Calculations on GaAlBi₂ (P3m1) with PBEsol+D3(BJ) yield a V/N of 31 Å³/atom.
With PBE+U, we obtain for Eu₄Au₇Sn₉ (P4̄m2) a V/N of 26 Å³/atom.
With PW91, we obtain for rocksalt BaSe (Fm3̄m) (at 2 gigapascals) a V/N of 35 Å³/atom. Experiment gives BaSe (Fm-3m) at ambient pressure a volume of 35.94 Å³/atom (diffraction).
With PET-OMAD-S (machine-learned potential), we obtain for InGaO₃ (Cm) (under biaxial strain of +1.5% in the (100) plane) a V/N of 12 Å³/atom. When unstrained InGaO3 (P63/mmc) is measured, the volume is 11.42 Å³/atom (diffraction).
Calculations on Zn₆SeS₂Te₃ (P31m) with Stillinger-Weber (force field) yield a V/N of 25 Å³/atom.
With vdW-DF-cx, we obtain for Zr₁₀AlIn₆Sn (P3̄1m) a V/N of 22 Å³/atom.
With DFT-r2SCAN, we obtain for Mo2N (I41/amd) (+2.4% biaxial strain in the (001) plane) a V/N of 12 Å³/atom. In experiments on unstrained Mo2N (I41/amd), the volume is 11.76 Å³/atom (diffraction).
With MACE-MPA-0 (machine-learned potential), we obtain for Sr2SnTiO6 (P4/mmm) a V/N of 13 Å³/atom.
With DFT-PBE, we obtain for LiPbTiH₆ (P4/nmm) a V/N of 12 Å³/atom.
Calculations on Pb₂HfSnO₆ (P4mm) (under biaxial strain of +0.5% in the (001) plane) with PET-OMAD-S (machine-learned potential) yield a V/N of 14 Å³/atom.
With WC, we obtain for HgTe (P3221) (at 0.5 GPa) a V/N of 29 Å³/atom. In experiments on HgTe (F-43m) at ambient pressure, the volume is 33.50 Å³/atom (diffraction).
With PET-OMat-S (machine-learned potential), we obtain for MnFePtNi (Pmm2) (under biaxial strain of +2% in the (010) plane) a V/N of 13 Å³/atom.